Calculated properties

crystal, space group, case, method, result, experimental value
delafossite PtCoO2, -, -, PBEsol, lattice constant a 2.809 angstrom; c-axis length 17.72 angstrom; theoretical density 11.77 g cm⁻³; ⟨dNN⟩ 1.912 angstrom, "a = 2.82, c = 17.8 Å (delafossite)"
orthorhombic ordered ZnSe0.2Te0.8, "Imm2, No. 44", biaxially strained by +0.75% in the (001) plane, PBEsol, volume per atom 26.8 Å^3/atom, -
tetragonal stannous fluoride, -, biaxially strained by +1% in the (001) plane, PBE0@PBE, computed Eg (direct) 5.569 eV, -
spinel silicon nitride, -, biaxially strained by -0.75% in the (001) plane, non-SCC DFTB (tight binding), volume per atom 9.4 Å^3/atom, "unstrained Si3N4 (P63/m): volume 10.40 Å³/atom (295 K, diffraction)"
Co2Ni2PbGe, P3m1, at 2.5 GPa, PBEsol, volume per atom 12.8 Å^3/atom, -
Ba3V3C2O12, P-62m, -, PBE+U, ΔHf -2.60 eV/atom, -
orthorhombic PbSrTi2O6, "Amm2, No. 38", lattice fixed to that of BaSrTi2O6, PBEsol, ⟨dNN⟩ 2.019 angstrom; mean bond length between the Pb site and its 12 nearest neighbours 2.828 angstrom, -
orthorhombic Mg2HgTe3, "Imm2, No. 44", -, PET-OMat-S (machine-learned potential), Voigt–Reuss–Hill shear modulus 11.22 GPa; modulus of elasticity (Hill average) 30.36 GPa; isotropic Poisson ratio (VRH) 0.353; longitudinal acoustic velocity (polycrystalline average) 3.159 km/s; polycrystalline shear wave velocity 1.504 km/s; Debye temperature derived from elastic moduli 153.6 K, -
germanium selenide, -, 2D sheet, HSE06@PBE, EA 3.14 eV, -
rhombohedral EuPbSeTe, "R3m, No. 160", biaxially strained by +0.75% in the (0001) plane, SevenNet-0 (machine-learned potential), total energy per atom referenced to zero strain 0.618 meV/atom; ⟨σ∥⟩ (tension positive) 0.403 GPa, -
altaite (lead telluride), -, uniaxial strain ∥ [001]: +1%, HSE03, computed bandgap 1.10 eV, "unstrained PbTe (rock salt, Fm-3m): band gap 0.32 eV (300 K)"
monoclinic ordered TlSn0.5Ge0.5Cl3, "Pm, No. 6", -, LDA, ΔHf -1.06 eV/atom, -